Computed values

MgCaF4 [P4/mmm] was studied in PBE, where its mean atomic volume equals 12.2 Å3/atom.
Within PBEsol, Ga3Al3PN5 [P1] is found to have a mean atomic volume of 12.2 Å3/atom.
Fe3Mn2 [C2/m] was studied in MEAM (force field), where its mean atomic volume equals 12.0 Å3/atom.
Sb2Y3Al3N8 [Pm] was studied in PBE, where its mean atomic volume equals 14.5 Å3/atom.
ordered In0.5Ga0.5 [Pm-3m] was studied in PBEsol, where its mean atomic volume equals 22.0 Å3/atom.
SnCuO2 [I4mm] was studied in SevenNet-0 (machine-learned potential), where its mean atomic volume equals 15.6 Å3/atom.
Within PBEsol, ordered Sn0.5Si0.2Ge0.3 [R3m] is found to have a mean atomic volume of 28.0 Å3/atom.
ilmenite-type LiNbO3 [R-3] was studied in optB88-vdW, where its mean atomic volume equals 11.4 Å3/atom. Experiment gives it a volume of 11.26 Å³/atom (diffraction).
Within GFN1-xTB (tight binding), ordered InAs0.25P0.75 [P-43m] is found to have a mean atomic volume of 26.9 Å3/atom.
Within PET-OMat-S (machine-learned potential), ordered NbAs0.5P0.5 [Imm2] is found to have a mean atomic volume of 17.0 Å3/atom.
Sn2SbCl [R-3m] was studied in PET-OMAD-S (machine-learned potential), where its mean atomic volume equals 28.7 Å3/atom.
Within RPBE, NbN [I41md] is found to have a mean atomic volume of 11.1 Å3/atom. When NbN (Fm-3m) is measured, the volume is 10.52 Å³/atom (diffraction).
Within r2SCAN, SnGe [P63mc] is found to have a mean atomic volume of 28.7 Å3/atom.
ordered Ba0.5Sr0.5FCl [Imma] was studied in SevenNet-l3i5 (machine-learned potential), where its mean atomic volume equals 22.5 Å3/atom.
Within PW91, Al2CuAg [Imm2] is found to have a mean atomic volume of 15.4 Å3/atom.
wurtzite InAs [P63mc] was studied in r2SCAN, where its mean atomic volume equals 28.5 Å3/atom. Experiment gives InAs (F-43m) a volume of 27.79 Å³/atom (diffraction).
HfSn2Se6 [C2/m] was studied in PBE+D3(BJ), where its mean atomic volume equals 25.4 Å3/atom.
Within Stillinger-Weber (force field), ordered HgSe0.5Te0.5 [R3m] is found to have a mean atomic volume of 30.8 Å3/atom.
SnHfGe4Si2O16 [Cm] was studied in PBEsol, where its mean atomic volume equals 9.7 Å3/atom.
MgZn3O4 [R3m] was studied in r2SCAN, where its mean atomic volume equals 11.8 Å3/atom.
Hf3W3Mo2N8 [Pm] was studied in r2SCAN, where its mean atomic volume equals 10.7 Å3/atom.
Within r2SCAN, TiKRbCl6 [F-43m] is found to have a mean atomic volume of 26.9 Å3/atom.
wurtzite ZnS [P63mc] was studied in PBE, where its mean atomic volume equals 20.6 Å3/atom. Experiment gives it a volume of 19.81 Å³/atom (diffraction).
Within PET-OMAD-S (machine-learned potential), B4AlAs5 [Imm2] is found to have a mean atomic volume of 15.2 Å3/atom.